{"compound": "SnNi2Y2", "space_group": "Immm", "method": "PBEsol+DMFT", "largest lasting moment of a d shell in the paramagnet [μB]": 0.051, "largest instantaneous moment of a d shell [μB]": 0.987, "mass enhancement of the quasiparticles": 1.122}
{"compound": "ordered CdPbSe0.5S1.5", "space_group": "C2", "method": "r²SCAN", "computed smallest direct gap [eV]": 1.721}
{"compound": "ScHf2N", "space_group": "P63/mmc", "system": "+2.4% strain applied along the [11-20] axis", "method": "PET-OMAD-S (machine-learned potential)", "energy relative to the unstrained cell [meV/atom]": 5.727, "uniaxial stress, positive in tension [GPa]": 4.358}
{"compound": "YKTe2", "space_group": "R3m", "method": "PET-OMAD-S (machine-learned potential)", "volume [Å³ per atom]": 34}
{"compound": "orthorhombic WP", "system": "(010) biaxial strain, ε = -2%", "method": "r²SCAN", "volume [Å³ per atom]": 14, "experimental value": "unstrained WP (Pnma): volume 14.39 Å³/atom (diffraction)"}
{"compound": "Sc2SSe2", "space_group": "Immm", "method": "DFT-LDA", "shear modulus (Hill average) [GPa]": 39.80, "Young's modulus (Hill average) [GPa]": 98.51, "Poisson's ratio (Hill average)": 0.238, "longitudinal speed of sound in a polycrystal [km/s]": 5.157, "transverse speed of sound in a polycrystal [km/s]": 3.025, "elastic Debye temperature [K]": 359.8}
{"compound": "CaCsCO3F", "space_group": "P-6m2", "system": "in the unit cell of CsSrCO3F", "method": "r²SCAN", "lowest optical phonon at the zone centre (negative if imaginary) [cm⁻¹]": -139.4, "mean electronic relative permittivity": 2.430, "long-wavelength refractive index (mean over directions)": 1.559, "birefringence (extraordinary less ordinary index)": -0.105}
{"compound": "FeLiF4", "space_group": "I-4", "method": "r²SCAN", "remark": "without LO-TO splitting", "top optical phonon [cm⁻¹]": 634}